First-principles data

* triclinic Sn₇Ge₉ in P1, neutral tin-on-germanium antisite (Sn_Ge) (site 8 of 9), 32-atom cell, Sn-rich: DFT-LDA (remark: doubtful: it includes the strain energy of another functional's geometry) formation energy -0.1 eV
* InGa₃Se₃S, iron substitutional on gallium (Fe_Ga) (next to 1 In, 1 S and 2 Se) in a sheet, 1 in 12: r2SCAN+rVV10 (remark: doubtful: it includes the strain energy of another functional's geometry) energy of substitution 1.6 eV
* tetragonal CaPd₁₂Sn₃ in P4/mmm, lead substitutional on tin (Pb_Sn) (site 2 of 2), 1 in 6: HSE06 hybrid DFT density of states N(E) averaged over approximately EF ± 0.4 eV 0.284 states/eV per atom
* trigonal InAl₂PSb₂ in P3m1, neutral aluminum-on-antimony antisite (Al_Sb) (next to 1 Al and 3 In), 54-atom cell: DFT (PBEsol) density of states N(E) averaged over approximately EF ± 0.4 eV 0.104 states/eV per atom
* tetragonal SrMgIn₃ in I4̄m2: r2SCAN meta-GGA cell parameter a 4.701 Å, cell parameter along the c axis 12.64 Å, mass per unit volume 5.424 g/cc, ⟨dNN⟩ 3.019 Å, minimum nearest-neighbour distance 2.809 Å [experiment: a = 4.689, c = 12.629 Å (single crystal, single-crystal X-ray diffraction)]
* KZnP, thin (112̄0)-oriented layer, about 10 Å thick (on the ordered crystal's own axes), with Cs for the outermost K: HSE06 hybrid DFT EA 1.6 eV
* hexagonal SrAgIn in P6̄2m, (101̄0) surface plane, 13.5 Å film: r2SCAN meta-GGA density of states N(E) averaged over approximately EF ± 0.2 eV 0.567 states/eV per atom
* trigonal Sn₅S₈Se₂ in P3̄m1, chlorine substitutional on sulfur (Cl_S) (site 3 of 4), 1 in 24: DFT-LDA (remark: doubtful) total magnetic moment per cell 0.000 μ_B, maximum spin magnetic moment on a single atom 0.000 μ_B
* RbMgMnCl6 in C2: SevenNet-0 (machine-learned potential) (remark: doubtful) atomic volume 29 Å³/atom
* cubic SrIn₅ in F4̄3m, neutral indium self-interstitial (Inᵢ), 24-atom cell, In-rich: r2SCAN meta-GGA (remark: doubtful) formation energy 0.0 eV
* TiVCSi in Pmm2, neutral C interstitial, 32-atom cell: HSE06 hybrid DFT (remark: doubtful: the average over energy may be far from the value at the Fermi level itself, and can even change the other way) density of states N(E) averaged over approximately EF ± 0.4 eV 0.395 states/eV per atom
* La3Au3AsP2H3 in R3: HSE06 hybrid DFT (remark: doubtful: it includes the strain energy of another functional's geometry) ΔE_mix vs. P3m1 LaAuAsH and P3m1 LaAuPH -2.303 meV per atom
* LiAlSi2O6 in C222: r2SCAN+D3(BJ) (remark: doubtful: it includes the strain energy of another functional's geometry) formation energy -3.0 eV atom⁻¹ [experiment: LiAlSi2O6 (α-spodumene, C2/c): formation enthalpy -3053.5 kJ/mol (298.15 K)]
* trigonal Ni₂Au₃CuSn₆ in P3̄1m, (112̄0) surface plane, 3.6 Å film: r2SCAN meta-GGA density of states N(E) averaged over approximately EF ± 0.2 eV 0.621 states/eV per atom
* PdSnSe3 in C2/m, Ga substituting for Pd, 1 in 6: DFT (PBEsol) (remark: doubtful) total magnetic moment per cell 0.215 μ_B, maximum spin magnetic moment on a single atom 0.073 μ_B
* orthorhombic In₃AlSb₂As₂ in Amm2: r2SCAN meta-GGA mass per unit volume 5.251 g/cc, ⟨dNN⟩ 2.631 Å, cell parameter a 4.400 Å, lattice parameter b 8.838 Å, cell parameter along the c axis 12.44 Å, average distance from Sb to its 4 nearest neighbors 2.761 Å